According to GLLB-SC, ordered Hf0.5Zr0.5SiO4 in Amm2, no. 38 (1.5 GPa) has a reciprocal of the direction-averaged inverse hole effective mass of 1.595 m0.
According to PET-OMAD-S (machine-learned potential), Li2InSn in Fm-3m, no. 225 (6 GPa) has a min. optical phonon freq. at Γ (imag. as negative) of 106.4 cm^-1.
In experiments on OsZr (Pm-3m), the volume is 17.37 Å³/atom (diffraction). According to revPBE, OsZr in Pm-3m has a mean atomic volume of 18 Å³ per atom.
According to DFT-LDA, GeSSe in P3m1, no. 156 has an elastic constant C44 of 13.36 GPa and a Poisson's ratio ν_H in the Hill approximation of 0.346.
According to SevenNet-l3i5 (machine-learned potential), ordered In0.5Ga0.5P0.5As0.5 in P3m1, no. 156 ((0001)-plane biaxial strain: +2%) has a mean atomic volume of 26 Å³ per atom.
At the DFT (PBEsol) level, NaPF6 in R-3, no. 148 (using the NaAsF6 cell parameters) shows a calculated E_gap of 7.3 eV.
Experimentally, Rb2SnCl6 (Fm-3m) has a volume of 28.94 Å³/atom (diffraction). At the SCAN level, vacancy-ordered double perovskite Rb2SnCl6 shows a mean atomic volume of 29 Å³ per atom.
According to DFT (PBE), Ga2NP in P3m1, no. 156 ((0001)-plane biaxial strain: -1%) has an out-of-plane strain ε_⊥ for the (0001) orientation of 0.438 %.
According to DFT-LDA, CdZn2Te3 in P3m1, no. 156 (+1% uniaxial strain parallel to [1-100]) has an average electron effective mass of 0.07 m0.
According to PET-OMAD-S (machine-learned potential), K3Cl2Br in I4/mmm, no. 139 has a mean atomic volume of 32 Å³ per atom.
At the SevenNet-0 (machine-learned potential) level, Ca2HfMnBi4 in P-4m2 shows an elastic constant C44 of 10.88 GPa.
According to PET-OMAD-S (machine-learned potential), NbW2Mo in Imm2, no. 44 has a mean atomic volume of 16 Å³ per atom.
Measurements on YF3 (Pnma) find a volume of 11.95 Å³/atom (diffraction). According to DFT (PBE), YF3 in Pm-3m, no. 221 has a mean atomic volume of 21 Å³ per atom.
At the PBE+D3(BJ) level, TiReS4 in P-3m1, no. 164 (remark: doubtful) shows a density of states within about 0.4 eV of the Fermi energy of 0.521 states/eV per atom and an electron spin polarization in an energy window around E_F of 12.37 %.
According to rev-vdW-DF2, Pt4S3Se4Te in Pm has an enthalpy of formation of -0.2 eV/atom.
At the MACE-MPA-0 (machine-learned potential) level, Li2HgSi2O6 in R-3, no. 148 shows a min. optical phonon freq. at Γ (imag. as negative) of 42.39 cm^-1.
According to mBJ, CuBiO2 in P3m1, no. 156 (4 GPa) (remark: doubtful) has a reciprocal of the direction-averaged inverse hole effective mass of 3.155 m0.
At the SevenNet-l3i5 (machine-learned potential) level, an ultrathin sheet of MgO shows a highest Γ-point phonon frequency of the simulation cell of 640.7 cm^-1.
At the DFT-LDA level, CaCeCuO4 in Aem2, no. 39 shows a mean atomic volume of 12 Å³ per atom.
At the r2SCAN+D3(BJ) level, SnTe2 in P63mc, no. 186 (remark: doubtful) shows a density of states within about 0.2 eV of the Fermi energy of 0.320 states/eV per atom.
According to DFT (PBEsol), CsLuS2 in R-3m, no. 166 has an enthalpy of formation of -1.8 eV/atom.
At the DFT (PBE) level, an ultrathin sheet of Cu2Sb2Se5 (ε_biax = +2% in plane) shows an average nearest-neighbor distance ⟨d_NN⟩ of 2.705 Å, a z_max − z_min of the atomic positions of 12.34 Å, a min. Cu–1NN distance of 2.626 Å and a longest Cu bond length in the first coordination shell of 2.686 Å.
According to PET-MAD-S 1.6 (machine-learned potential), Ge2HfNbO6 in I4mm, no. 107 (6 GPa) has a mean atomic volume of 13 Å³ per atom.
At the GW (G0W0@PBE) level, ordered Mg0.5Zn0.5Cl2 in P-4m2, no. 115 shows a calculated smallest direct gap of 6.729 eV.